{"compound": "SiF4", "space_group": "Fdd2", "method": "PBEsol+D3", "mean atomic volume [Å³/atom]": 13, "lab value": "SiF4 (I-43m): volume 15.83 Å³/atom (diffraction)"}
{"compound": "MgLu2HfO6", "space_group": "R3", "method": "DFT (PBEsol)", "mean atomic volume [Å³/atom]": 12}